First-principles data

When Ta2MoN3 [P-6] is calculated with TPSS (remark: doubtful: it includes the strain energy of another functional's geometry), the ΔHf is -0.81 eV per atom. We ran PBEsol on PbZrO3 [P4mm, tetragonal] (remark: without LO-TO splitting) and found that its highest Γ-point phonon frequency is 554 cm^-1. When Sr2NbTiO6 [P4/mmm, tetragonal] ((001) in-plane biaxial strain of -1.5%) is calculated with PBEsol, the relative change in the (001) interplanar spacing is 0.834 %. We ran rSCAN on SnGe3S4 [Pm] and found that its calculated direct band gap is 1.393 eV. In the lab, Ge0.75Sn0.25S (Pnma) shows a smallest direct gap of 1.43 eV (nanostructure, diffuse reflectance). When monoclinic NiP2 [C2/c] (+1.6% biaxial strain in the (100) plane) is calculated with PW91 (remark: doubtful: the k-points may have missed a band edge, or a crossing of bands), the calculated direct band gap is 0.406 eV. Experimentally, unstrained NiP2 (monoclinic, C2/c) has a band gap of 0.5 eV (polycrystal, thermal gap extrapolated to 0 K, resistivity vs temperature). When GaAl2BN4 [Cm, monoclinic] is calculated with GW (G0W0 from PBE), the calculated direct band gap is 4.328 eV. When CoMn [R-3m, rhombohedral] is calculated with MACE-MPA-0 (machine-learned potential), the V/N is 10.7 Å³/atom. When MgFeV2O6 [P1, triclinic] is calculated with PBE+U, the unit-cell edge length a is 5.068 Å, the cell parameter along the b axis is 5.103 Å and the lattice parameter c is 5.487 Å.